DFT results

NbS2 in R3m, on the lattice of NbSe2 / HSE06+D3(BJ) (remark: without LO-TO splitting) / maximum zone-center phonon frequency (no LO-TO splitting): 392 cm-1; vs experimental value: unstrained NbS2 (3-layer polytype, R3m): highest zone-centre phonon = 450 cm⁻¹ (Raman spectroscopy)
Y$_4$CuZn in P4/mmm, constrained to the Y$_4$AgZn lattice / r²SCAN (remark: without LO-TO splitting) / maximum zone-center phonon frequency (no LO-TO splitting): 138 cm-1
LuSi$_2$NbO$_8$ in I-4m2 / PET-OMat-S (machine-learned potential) (remark: without LO-TO splitting) / maximum zone-center phonon frequency (no LO-TO splitting): 1019 cm-1
VRh in Cmmm / r²SCAN (remark: without LO-TO splitting) / maximum zone-center phonon frequency (no LO-TO splitting): 328 cm-1
Ir$_2$NiAg$_2$ in R-3m / PET-OMat-S (machine-learned potential) (remark: without LO-TO splitting) / maximum zone-center phonon frequency (no LO-TO splitting): 222 cm-1
LaSc2AlN4 in Pmmm / r²SCAN (remark: without LO-TO splitting) / maximum zone-center phonon frequency (no LO-TO splitting): 654 cm-1
ScZrRuFe in F-43m, biaxially strained by -0.75% in the (001) plane / GGA-PBEsol (remark: without LO-TO splitting) / maximum zone-center phonon frequency (no LO-TO splitting): 269 cm-1
Ga5Al2P4As3 in R3m / PET-OMAD-S (machine-learned potential) (remark: without LO-TO splitting) / maximum zone-center phonon frequency (no LO-TO splitting): 434 cm-1